Mg2SnS3O [Cm] | r2SCAN meta-GGA (remark: without LO-TO splitting) | maximum zone-center phonon frequency (no LO-TO splitting): 572 cm^-1
Ru2RhAl3 [Cmmm], on the lattice of Ru2NiAl3 | SevenNet-l3i5 (machine-learned potential) (remark: without LO-TO splitting) | maximum zone-center phonon frequency (no LO-TO splitting): 350 cm^-1
L12 Ag$_3$In, +2.25% shear strain between [001] and [110] | PET-MAD-S 1.6 (machine-learned potential) (remark: without LO-TO splitting) | maximum zone-center phonon frequency (no LO-TO splitting): 147 cm^-1
w-aluminium nitride, +1% uniaxial strain along [0001] | MEAM (force field) (remark: without LO-TO splitting) | maximum zone-center phonon frequency (no LO-TO splitting): 800 cm^-1 [measured: AlN (F-43m): highest zone-centre phonon = 646 cm⁻¹ (film, infrared spectroscopic ellipsometry)]